DFT results

With r²SCAN, we obtain for magnesium boron nitride (Mg3BN3) (P6_3/m) a volume of 10.1 Å3/atom. When Mg3BN3 (P63/mmc) is measured, the volume is 12.46 Å³/atom (diffraction).

With r²SCAN, we obtain for BaNbO6V (P3) (remark: signs depend on the cell's orientation) a piezoelectric stress coefficient e11 of -0.20 C/m2, a piezoelectric stress coefficient e14 of -0.11 C/m2, a piezoelectric stress coefficient e15 of 0.23 C/m2, a piezoelectric stress coefficient e22 of 0.30 C/m2, a piezoelectric stress coefficient e31 of 0.28 C/m2 and a piezoelectric stress coefficient e33 of 0.32 C/m2.

Calculations on positive charge carriers (holes) in thortveitite-type scandium pyrogermanate with HSE06+SOC (remark: The holes are so heavy that they may hop rather than move in bands, which the calculation assumes) yield a Seebeck coefficient at 600 K and a carrier concentration of 1e+18 cm⁻³ of 847 μV K⁻¹, a Seebeck coefficient at 600 K and a carrier concentration of 1e+19 cm⁻³ of 649 μV K⁻¹, a Seebeck coefficient at 600 K and a carrier concentration of 1e+20 cm⁻³ of 451 μV K⁻¹ and a Seebeck coefficient at 600 K and a carrier concentration of 1e+21 cm⁻³ of 253 μV K⁻¹.

Calculations on neodymium orthoantimonate (NdSbO4) (P2_1/c) with r²SCAN yield a vibrational free energy at 50 K of 66 meV/atom, a vibrational free energy at 100 K of 65 meV/atom, a vibrational free energy at 200 K of 55 meV/atom, a vibrational free energy at 298 K of 39 meV/atom, a vibrational free energy at 600 K of -48 meV/atom and a vibrational free energy at 1000 K of -219 meV/atom.

Calculations on Si3As4 (P-43m) with r²SCAN (remark: signs depend on the cell's orientation) yield an ionic contribution to the clamped EO tensor element r41 of 0.33 pm/V.

Calculations on CrSSb (P2_13) (calculated at 600 K) with r²SCAN yield a cutoff frequency for 50% of the phonon heat transport of 61 1/cm and a cutoff frequency for 90% of the phonon heat transport of 100 1/cm.

With r²SCAN, we obtain for Ba2O6PdZr (Fm-3m) (calculated at 300 K) a cutoff frequency for 50% of the phonon heat transport of 74 1/cm and a cutoff frequency for 90% of the phonon heat transport of 239 1/cm.

With r²SCAN, we obtain for BeP2 (P41212) an average on-site force constant of Be of 154 N/m and an average on-site force constant of P of 232 N/m.

Calculations on O8Sn3Sr2 (P6_3mc) (calculated at 300 K) with r²SCAN yield a median phonon MFP for thermal transport of 39 nm, a median vg (heat carriers) of 2.4 km s⁻¹ and a median relaxation time of heat-carrying phonons of 15 ps.

With r²SCAN, we obtain for Al4CuInSe8 (C2) an elastic constant C44 of 35.3 GPa, an elastic constant C55 of 16.3 GPa, an elastic constant C66 of 35.3 GPa, an elastic constant C15 of 0.9 GPa, an elastic constant C25 of -0.1 GPa and an elastic constant C35 of -1.1 GPa.

Calculations on Cu2Se2SiTe2Zn (C2) (calculated at 300 K) with r²SCAN yield a phononic part of the thermal conductivity for heat flow along the crystallographic a axis of 5.6 W/(m K), a lattice thermal conductivity along [010] of 6.0 W/(m K) and a lattice thermal conductivity along [001] of 6.0 W/(m K).

Calculations on chalcopyrite GeMgSb2 with r²SCAN+rVV10 yield a Mg root mean square displacement (1D RMSD) at 298 K of 0.142 Å, a Ge root mean square displacement (1D RMSD) at 298 K of 0.117 Å and a Sb root mean square displacement (1D RMSD) at 298 K of 0.122 Å.